Calculated properties

N (Immm), under 4.5 GPa pressure | r²SCAN+D3(BJ) | threshold energy for strong absorption (10 per micrometer) 7.540 eV | spectral reflectance at 589 nm 5.106 % | RI at 589 nm 1.584 | k at 589 nm 0.000 | RI at 193 nm 1.824 | k at 193 nm 0.000; vs expt.: N2 (solid) at ambient pressure: refractive index = 1.22 (4 K)
Cs2NaInF6 (Fm-3m) | HSE | volume per atom 18.1 Å³ per atom; vs expt.: volume = 17.65 Å³/atom (diffraction)